Computed values

Task: estimate the PET-OMAD-S (machine-learned potential) result for a sheet of Si<sub>2</sub>Se<sub>3</sub>S.
Answer: formation energy -0.47 eV/atom

Task: estimate the PBE+D3(BJ)+SOC result for AlIn7Te2Se3S3 [P3m1].
Answer: formation energy -0.46 eV/atom

Task: estimate the DFT-PBE result for ZrP<sub>2</sub> (zirconium diphosphide) [Pnma, #62] (remark: doubtful: it includes the strain energy of another functional's geometry).
Answer: formation energy -1.00 eV/atom

Task: estimate the WC result for Li8HfO6 [R-3] (remark: doubtful: it includes the strain energy of another functional's geometry).
Answer: formation energy -2.29 eV/atom

Task: estimate the r2SCAN+SOC result for Th4As3PTe4 [I-42m].
Answer: formation energy -1.35 eV/atom

Task: estimate the DFT-PBEsol result for In2Al3Ga3As8 [C2].
Answer: formation energy -0.31 eV/atom

In experiments on NaO (P-62m), the formation enthalpy is -510.9 kJ/mol for Na2O2 (298 K).
Q: What does DFT-PBEsol give for NaO (disodium peroxide) [P-62m, #189]?
A: The formation energy is -1.12 eV/atom.

Task: estimate the rSCAN result for Ta<sub>2</sub>Nb<sub>3</sub>Mo [P-3m1, #164] (remark: doubtful: it includes the strain energy of another functional's geometry).
Answer: formation energy -0.03 eV/atom

Task: estimate the DFT (LDA) result for LaBi3Se4 [Pm-3m].
Answer: formation energy -0.61 eV/atom

Task: estimate the PET-OMAD-S (machine-learned potential) result for SnSi2Ge3 [P3m1].
Answer: formation energy 0.07 eV/atom

Experimentally, NiTiO3 (R-3) has a formation enthalpy of -1202 kJ/mol (298 K, Kubaschewski's thermochemical tables).
Q: What does r2SCAN+rVV10 give for ilmenite nickel titanium trioxide (remark: not the ground state; doubtful: it includes the strain energy of another functional's geometry)?
A: The formation energy is -2.53 eV/atom.

Q: What does PET-OMat-S (machine-learned potential) give for HfVN<sub>2</sub> [Pmmn, #59]?
A: The formation energy is -1.36 eV/atom.

Q: What does DFT-PBE give for K<sub>3</sub>AgCrSeO<sub>8</sub> [P3m1, #156]?
A: The formation energy is -1.49 eV/atom.

Q: What does MACE-MPA-0 (machine-learned potential) give for ScBiAlGaO<sub>6</sub> [R3, #146]?
A: The formation energy is -2.47 eV/atom.

Q: What does optB88-vdW give for ScIn<sub>5</sub>Y<sub>2</sub>N<sub>8</sub> [Pm, #6] (remark: doubtful: it includes the strain energy of another functional's geometry)?
A: The formation energy is -0.83 eV/atom.

Task: estimate the SCAN result for SnGeO<sub>4</sub> [Pmmm, #47].
Answer: formation energy -1.81 eV/atom